According to DFT (r2SCAN), monoclinic SnInCu10 (space group No. 12) (remark: without LO-TO splitting) has a highest optical phonon frequency at Γ of 236 1/cm.

At the DFT-PBEsol level, cubic AuMoZr2 (space group No. 225) (remark: without LO-TO splitting) shows a highest optical phonon frequency at Γ of 193 1/cm.

According to DFT (r2SCAN), orthorhombic zirconium monogermanide (ZrGe) (space group No. 63) ((001) biaxial strain, ε = -3%) (remark: without LO-TO splitting) has a highest optical phonon frequency at Γ of 266 1/cm.

According to PET-OMat-S (machine-learned potential), trigonal Cu3ZrY2 (space group No. 164) (remark: without LO-TO splitting) has a highest optical phonon frequency at Γ of 159 1/cm.

According to DFT (r2SCAN), tetragonal SnAuCu (space group No. 139) (ε_[110] = +1.5%, uniaxial) (remark: without LO-TO splitting) has a highest optical phonon frequency at Γ of 173 1/cm.

At the DFT (r2SCAN) level, trigonal Bi6Ga5In (space group No. 156) (pressurized to 2 GPa) (remark: without LO-TO splitting) shows a highest optical phonon frequency at Γ of 195 1/cm.

According to DFT-PBEsol, orthorhombic AlGaAs2 (space group No. 25) (remark: without LO-TO splitting) has a highest optical phonon frequency at Γ of 368 1/cm.

At the DFT-PBEsol level, cubic AuCuY2 (space group No. 225) (remark: without LO-TO splitting) shows a highest optical phonon frequency at Γ of 164 1/cm.

At the PET-OMAD-S (machine-learned potential) level, tetragonal SiGe7 (space group No. 115) (uniaxial ε_[110] = -3%, ε⊥ = 0) (remark: without LO-TO splitting) shows a highest optical phonon frequency at Γ of 394 1/cm.

According to DFT (r2SCAN), tetragonal Sn2ZnHgSb4 (space group No. 82) (pressurized to 4.5 GPa) (remark: without LO-TO splitting) has a highest optical phonon frequency at Γ of 216 1/cm.

According to DFT (r2SCAN), cubic InEu3O (space group No. 221) (remark: without LO-TO splitting) has a highest optical phonon frequency at Γ of 231 1/cm.

According to r2SCAN+D3(BJ), orthorhombic chlorotrifluoromethane (CClF3) (space group No. 36) (pressurized to 4 GPa) (remark: without LO-TO splitting) has a highest optical phonon frequency at Γ of 1171 1/cm.

At the PET-OMat-S (machine-learned potential) level, tetragonal CuAg3Cl4 (space group No. 121) (remark: without LO-TO splitting) shows a highest optical phonon frequency at Γ of 219 1/cm.

According to DFT (r2SCAN), tetragonal AlIn2NAs2 (space group No. 119) ((001) biaxial strain, ε = +1%) (remark: without LO-TO splitting) has a highest optical phonon frequency at Γ of 422 1/cm.

At the DFT (LDA) level, tetragonal Mo2Si (space group No. 140) (remark: without LO-TO splitting) shows a highest optical phonon frequency at Γ of 495 1/cm.

According to PET-MAD-S 1.6 (machine-learned potential), trigonal GaIn5P6 (space group No. 157) (remark: without LO-TO splitting) has a highest optical phonon frequency at Γ of 344 1/cm.

According to DFT (r2SCAN), tetragonal silica (SiO2) (space group No. 141) (at the lattice parameters of GeO2) (remark: without LO-TO splitting) has a highest optical phonon frequency at Γ of 762 1/cm. Measurements on unstrained SiO2 (P42/mnm) find a highest zone-centre phonon of 966.2 cm⁻¹ (Raman).

According to DFT-PBEsol, orthorhombic W2Ni2TiHf (space group No. 44) (remark: without LO-TO splitting) has a highest optical phonon frequency at Γ of 310 1/cm.

According to hybrid DFT (HSE06), monoclinic LiC2O2 (space group No. 12) (under biaxial strain of +2% in the (010) plane, other dimensions fixed) (remark: without LO-TO splitting) has a highest optical phonon frequency at Γ of 1885 1/cm.

At the SOGGA11 level, V3CuN (space group Pm-3m) (on the lattice of Co3CuN) (remark: without LO-TO splitting) shows a highest optical phonon frequency at Γ of 868 1/cm.

According to hybrid DFT (HSE06), Ca3AlO (space group Pm-3m) (+1% uniaxial strain along [110], other dimensions held) (remark: without LO-TO splitting) has a highest optical phonon frequency at Γ of 282 1/cm.

According to DFT (r2SCAN), rhombohedral AlB3As4 (space group No. 160) (remark: without LO-TO splitting) has a highest optical phonon frequency at Γ of 684 1/cm.

At the DFT-PBEsol level, trigonal Zn5HgMg2Se8 (space group No. 156) (at the lattice parameters of Mg2HgZn5S8) (remark: without LO-TO splitting) shows a highest optical phonon frequency at Γ of 402 1/cm.

At the DFT-PBEsol level, tetragonal Zn2AgMg (space group No. 123) (at the lattice parameters of MgPdZn2) (remark: without LO-TO splitting) shows a highest optical phonon frequency at Γ of 297 1/cm.

At the DFT-PBEsol level, orthorhombic MoHfB4 (space group No. 71) (remark: without LO-TO splitting) shows a highest optical phonon frequency at Γ of 872 1/cm.

At the PET-OMat-S (machine-learned potential) level, tetragonal GaAuNi2 (space group No. 123) (remark: without LO-TO splitting) shows a highest optical phonon frequency at Γ of 229 1/cm.

At the DFT-PBEsol level, rhombohedral Al5P3AsSb (space group No. 160) (remark: without LO-TO splitting) shows a highest optical phonon frequency at Γ of 436 1/cm.

At the DFT-PBEsol level, rhombohedral CaLiTeI (space group No. 160) (remark: without LO-TO splitting) shows a highest optical phonon frequency at Γ of 319 1/cm.

According to PET-OMat-S (machine-learned potential), D022 hafnium trialuminide (space group No. 139) (remark: without LO-TO splitting) has a highest optical phonon frequency at Γ of 315 1/cm.

At the DFT (r2SCAN) level, MnIn12 (space group Im-3) (remark: without LO-TO splitting) shows a highest optical phonon frequency at Γ of 118 1/cm.

At the DFT-PBEsol level, CaLuNO (space group Pmma) (remark: without LO-TO splitting) shows a highest optical phonon frequency at Γ of 549 1/cm.

According to DFT-PBEsol, trigonal Zr6C2B (space group No. 162) (remark: without LO-TO splitting) has a highest optical phonon frequency at Γ of 594 1/cm.